DFT results

Stillinger-Weber (force field) predicts that zinc blende ZnS (F-43m) (-1% biaxial strain in the (001) plane) has an atomic volume of 19.6 Å3/atom. Measurements on unstrained ZnS (F-43m) find a volume of 19.09 Å³/atom (diffraction).
LDA gives SnTi₂O₆ (C222) (remark: doubtful) a hole effective mass (harmonic mean over directions) of 2.709 m0.
r²SCAN gives KSc3VP4 (P-43m) an average DOS within approximately ±0.2 eV of the Fermi level of 0.835 states/eV per atom.
GGA-PBE gives HfZrMoN₃ (P3m1) an enthalpy of formation of -1.15 eV per atom.